{"formula": "BaIrNiCu", "sg": "No. 160", "xc": "BLYP", "density of states within about 0.2 eV of the Fermi level [states/eV per atom]": 0.751, "mean Fermi velocity [10⁵ m/s]": 2.304}
{"formula": "ordered In0.75Ga0.25Se0.75S0.25", "sg": "No. 8", "case": "+1.5% [001] uniaxial strain", "xc": "rVV10", "volume [Å³ per atom]": 29}
{"formula": "VWCN", "sg": "Pmn21", "xc": "OFR2", "remark": "doubtful: it includes the strain energy of another functional's geometry", "energy of formation [eV per atom]": -0.7}
{"formula": "In2C3N6", "sg": "No. 167", "xc": "DFT-PBEsol", "highest zone-centre vibration of the computed cell [cm⁻¹]": 2222}
{"formula": "Mg2HfZn6", "sg": "No. 191", "xc": "DFT-PBEsol", "remark": "without LO-TO splitting", "top optical phonon [cm⁻¹]": 218}
{"formula": "Y3Ir2CuAl3", "sg": "P-62m", "case": "on the lattice of Y3Ni2CuAl3", "xc": "r2SCAN+rVV10", "density of states within about 0.2 eV of the Fermi level [states/eV per atom]": 0.484}
{"formula": "calcium nitride fluoride", "sg": "No. 227", "xc": "DFT-HSE06", "bulk modulus [GPa]": 73}
{"formula": "ordered Cd0.5Zn0.5S0.875Se0.125", "sg": "No. 156", "xc": "DFT-HSE06", "computed band gap [eV]": 1.8}
{"formula": "TlCuHfSe3", "sg": "No. 63", "xc": "PET-OMat-S (machine-learned potential)", "mean lattice thermal conductivity at 300 K [W/(m K)]": 0.653, "mean lattice thermal conductivity at 300 K with a single isotope of each element [W/(m K)]": 0.656}
{"formula": "VSn2S5Se", "sg": "No. 156", "xc": "rVV10", "lowest optical phonon at the zone centre (negative if imaginary) [cm⁻¹]": -75.46}
{"formula": "ordered Rb0.5K1.5ZnAsH", "sg": "No. 6", "case": "-2.4% [001] uniaxial strain", "xc": "evGW@r2SCAN", "computed smallest direct gap [eV]": 3.441}
{"formula": "ordered AlP0.25As0.75", "sg": "No. 25", "xc": "SOGGA11-X", "computed band gap [eV]": 3.7}
{"formula": "WCu4", "sg": "No. 139", "xc": "DFT-PBEsol", "elastic constant C44 [GPa]": 114.1, "Poisson's ratio (Hill average)": 0.331, "longitudinal speed of sound in a polycrystal [km/s]": 4.986, "transverse speed of sound in a polycrystal [km/s]": 2.508, "elastic Debye temperature [K]": 363.0}
{"formula": "CaSiO2S", "sg": "No. 99", "xc": "SevenNet-l3i5 (machine-learned potential)", "remark": "without LO-TO splitting", "top optical phonon [cm⁻¹]": 617}
{"formula": "PtS", "sg": "P42/mmc", "case": "-1.6% biaxial strain in the (110) plane", "observed": "unstrained PtS (tetragonal, B17, P42/mmc): optical gap = 0.8 eV (polycrystal)", "xc": "M08-HX", "computed smallest direct gap [eV]": 4.743}
{"formula": "Sr2AuBi", "sg": "Fm-3m", "xc": "DFT-r2SCAN", "volume [Å³ per atom]": 32}
{"formula": "Mn2CoGe", "sg": "No. 216", "case": "under +3% shear between [110] and [001]", "xc": "MACE-MPA-0 (machine-learned potential)", "remark": "without LO-TO splitting", "top optical phonon [cm⁻¹]": 253}
{"formula": "Mg2Sc2Au3Zn", "sg": "No. 115", "xc": "DFT-HSE06", "computed band gap [eV]": 0.0}
{"formula": "CuHg2InSe4", "sg": "No. 82", "xc": "DFT-HSE06", "computed smallest direct gap [eV]": 0.298, "hole mass (harmonic mean over directions) [m_e]": 0.089}
{"formula": "barium metatantalate", "sg": "No. 12", "observed": "BaTa2O6 (orthorhombic): band gap = 4.1 eV", "xc": "vdW-DF2", "computed band gap [eV]": 3.9}
{"formula": "Cr3Al", "sg": "No. 225", "case": "lattice parameters set to Co3Al values", "xc": "DFT-HSE06", "remark": "doubtful", "computed band gap [eV]": 0.4}
{"formula": "YSc2InN4", "sg": "P4/mmm", "case": "+2% biaxial strain in the (001) plane, other dimensions held", "xc": "SOGGA", "remark": "doubtful", "lowest optical phonon at the zone centre (negative if imaginary) [cm⁻¹]": -112.1}
{"formula": "Rb2LaYO4", "sg": "No. 10", "xc": "DFT-r2SCAN", "energy of formation [eV per atom]": -2.9}
{"formula": "chalcopyrite CuInS2", "sg": "I-42d", "case": "+3% biaxial strain in the (001) plane", "observed": "unstrained CuInS2 (I-42d): volume = 21.04 Å³/atom (diffraction)", "xc": "DFT (LDA)", "volume [Å³ per atom]": 20}
{"formula": "ordered InP0.25As0.5Sb0.25", "sg": "No. 25", "xc": "DFT-HSE06", "computed smallest direct gap [eV]": 0.284}
{"formula": "MnP-type PtGe", "sg": "Pnma", "case": "+1.5% biaxial strain in the (100) plane", "xc": "DFT (LDA)", "density of states within about 0.2 eV of the Fermi level [states/eV per atom]": 0.296}
{"formula": "tetragonal perovskite SnTiO3", "xc": "DFT-PBEsol", "shear modulus (Hill average) [GPa]": 38.14, "Young's modulus (Hill average) [GPa]": 97.99, "elastic constant C11 [GPa]": 198.1, "elastic constant C12 [GPa]": 89.28, "elastic constant C13 [GPa]": 60.43, "elastic constant C33 [GPa]": 55.23}
{"formula": "Ba4Zr3PbO12", "sg": "No. 229", "xc": "DFT-r2SCAN", "mean electron mass [electron masses]": 0.38}
{"formula": "Ti5Pt3", "sg": "No. 115", "xc": "PET-OMat-S (machine-learned potential)", "remark": "without LO-TO splitting", "top optical phonon [cm⁻¹]": 339}
{"formula": "AgCu2I4", "sg": "I-4", "xc": "GFN1-xTB (tight binding)", "elastic constant C33 [GPa]": 27.71, "elastic constant C44 [GPa]": 11.27, "Poisson's ratio (Hill average)": 0.280, "longitudinal speed of sound in a polycrystal [km/s]": 2.296, "transverse speed of sound in a polycrystal [km/s]": 1.270, "elastic Debye temperature [K]": 131.6}
{"formula": "Zr4Si2CN", "sg": "P-3m1", "case": "-2.25% biaxial strain in the (0001) plane", "xc": "DFT-r2SCAN", "computed band gap [eV]": 0.0}
{"formula": "HgInSe", "sg": "No. 187", "xc": "DFT (LDA)", "computed smallest direct gap [eV]": 0.803}